V5Ge3 (I4/mcm): calculated and measured properties

Formation energy
- calculated, r2SCAN: -0.422 eV/atom
- calculated, LDA: -0.436 eV/atom
- calculated, revPBE: -0.354 eV/atom
- calculated, BEEF-vdW: -0.338 eV/atom
- calculated, PBEsol: -0.436 eV/atom
- calculated, PBE: -0.37 eV/atom
- calculated, HSE06: -0.56 eV/atom
- calculated, rev-vdW-DF2: -0.376 eV/atom
- calculated, rVV10: -0.284 eV/atom
- calculated, HSE06+D3: -0.6 eV/atom
- calculated, OFR2: -0.393 eV/atom
- calculated, vdW-DF-cx: -0.426 eV/atom
- calculated, r2SCAN+rVV10: -0.444 eV/atom
- calculated, optB86b-vdW: -0.392 eV/atom
- expt.: -331.8 kJ/mol, or -0.4299 eV/atom (formation enthalpy, tetragonal, 298 K)

Lattice constant a
- calculated, B3LYP: 9.784 Å
- calculated, AM05: 9.458 Å
- calculated, PBE: 9.579 Å
- calculated, LAK: 9.779 Å
- calculated, HSE06: 9.722 Å
- calculated, vdW-DF-cx: 9.483 Å
- calculated, LDA: 9.384 Å
- calculated, r2SCAN: 9.589 Å
- calculated, PBE0: 9.695 Å
- calculated, rVV10: 9.617 Å
- calculated, rev-vdW-DF2: 9.526 Å
- calculated, BEEF-vdW: 9.589 Å
- calculated, PBEsol: 9.47 Å
- calculated, r2SCAN-L: 9.542 Å
- expt.: 9.55 Å (W5Si3 type)
- expt.: 9.566 Å (polycrystal, powder X-ray diffraction)

Band gap
- calculated, r2SCAN: 0.00 eV
- calculated, PBE: 0.00 eV
- calculated, PW91: 0.00 eV
- calculated, r2SCAN+rVV10: 0.00 eV
- calculated, PBEsol: 0.00 eV
- expt.: 0 eV (metallic, no gap)

Lattice constant c
- calculated, LDA: 4.732 Å
- calculated, PBE0: 4.841 Å
- calculated, BEEF-vdW: 4.842 Å
- calculated, PBE: 4.845 Å
- calculated, SCAN: 4.788 Å
- calculated, B3LYP: 4.897 Å
- calculated, rev-vdW-DF2: 4.811 Å
- calculated, LAK: 4.908 Å
- calculated, PBEsol: 4.781 Å
- calculated, r2SCAN: 4.825 Å
- calculated, HSE06: 4.838 Å
- calculated, r2SCAN+D3: 4.785 Å
- calculated, r2SCANh: 4.837 Å
- calculated, vdW-DF3-opt2: 4.805 Å
- expt.: 4.83 Å (W5Si3 type)
- expt.: 4.841 Å (polycrystal, powder X-ray diffraction)